AlBeGaGeN$_{4}$ (I-4) by r2SCAN, Reuss's bound at 300 K → bulk modulus in the Reuss approximation at T = 300 K from the r2SCAN meta-GGA 198.4 GPa
C$_{27}$SmTa$_{26}$ (P-3m1) by r2SCAN, Reuss's bound at 300 K → bulk modulus in the Reuss approximation at T = 300 K from the r2SCAN meta-GGA 316.5 GPa
AuNTaTi (P-3m1) by r2SCAN, Reuss's bound at 300 K → bulk modulus in the Reuss approximation at T = 300 K from the r2SCAN meta-GGA 194.1 GPa
As$_{4}$BeSi$_{3}$Ta$_{4}$ (P-42m) by r2SCAN, Reuss's bound at 300 K → bulk modulus in the Reuss approximation at T = 300 K from the r2SCAN meta-GGA 161.7 GPa
dicobalt silicide (Pnma) by r2SCAN, Reuss's bound at 300 K → bulk modulus in the Reuss approximation at T = 300 K from the r2SCAN meta-GGA 216.7 GPa
CsCuS$_{7}$Te (P2$_{1}$) by r2SCAN+rVV10, Reuss's bound at 300 K → bulk modulus in the Reuss approximation at T = 300 K from the r2SCAN meta-GGA 8.4 GPa
Cs$_{2}$GeSe$_{3}$ (C2/m) by r2SCAN+rVV10, Reuss's bound at 300 K → bulk modulus in the Reuss approximation at T = 300 K from the r2SCAN meta-GGA 13.3 GPa
Ba$_{3}$O$_{6}$RbTa (R-3c) by r2SCAN, Reuss's bound at 300 K → bulk modulus in the Reuss approximation at T = 300 K from the r2SCAN meta-GGA 66.0 GPa
Ba$_{3}$O$_{6}$Y$_{2}$ (R-3c) by r2SCAN, Reuss's bound at 300 K → bulk modulus in the Reuss approximation at T = 300 K from the r2SCAN meta-GGA 73.7 GPa
Ni$_{2}$SbZr (P6$_{3}$/mmc) by r2SCAN, Reuss's bound at 300 K → bulk modulus in the Reuss approximation at T = 300 K from the r2SCAN meta-GGA 148.7 GPa
K4TeSe (P4/mmm) by r2SCAN+rVV10, Reuss's bound at 300 K → bulk modulus in the Reuss approximation at T = 300 K from the r2SCAN meta-GGA 15.2 GPa
Au$_{2}$N$_{3}$Ti$_{4}$ (P-3m1) by r2SCAN, Reuss's bound at 300 K → bulk modulus in the Reuss approximation at T = 300 K from the r2SCAN meta-GGA 196.7 GPa
Au$_{2}$C$_{2}$Hf$_{3}$ (R-3m) by r2SCAN, Reuss's bound at 300 K → bulk modulus in the Reuss approximation at T = 300 K from the r2SCAN meta-GGA 166.6 GPa
NiO (Fm-3m) by r2SCAN, Reuss's bound at 300 K → bulk modulus in the Reuss approximation at T = 300 K from the r2SCAN meta-GGA 207.1 GPa; vs lab value: bulk modulus 195 GPa (bunsenite, adiabatic, compression data refitted with Birch-Murnaghan equation)
Ba$_{31}$BrHO$_{31}$ (P1) by r2SCAN, Reuss's bound at 300 K → bulk modulus in the Reuss approximation at T = 300 K from the r2SCAN meta-GGA 61.1 GPa
Al$_{3}$CrMoSi (C2) by r2SCAN, Reuss's bound at 300 K → bulk modulus in the Reuss approximation at T = 300 K from the r2SCAN meta-GGA 131.7 GPa
LaIrO3 (Pnma) by r2SCAN, Reuss's bound at 300 K → bulk modulus in the Reuss approximation at T = 300 K from the r2SCAN meta-GGA 193.8 GPa
rocksaline MgN$_{2}$W by r2SCAN, Reuss's bound at 300 K → bulk modulus in the Reuss approximation at T = 300 K from the r2SCAN meta-GGA 267.9 GPa
CaMg$_{15}$O$_{16}$ (Cmmm) by r2SCAN, Reuss's bound at 300 K → bulk modulus in the Reuss approximation at T = 300 K from the r2SCAN meta-GGA 152.3 GPa
CuO$_{4}$ScZn$_{2}$ (P-3m1) by r2SCAN, Reuss's bound at 300 K → bulk modulus in the Reuss approximation at T = 300 K from the r2SCAN meta-GGA 144.9 GPa
orthorhombic-I hafnia (Pbca) by r2SCAN, Reuss's bound at 300 K → bulk modulus in the Reuss approximation at T = 300 K from the r2SCAN meta-GGA 233.9 GPa; vs lab value: bulk modulus 220 GPa (at room temperature, by x-ray diffraction under pressure)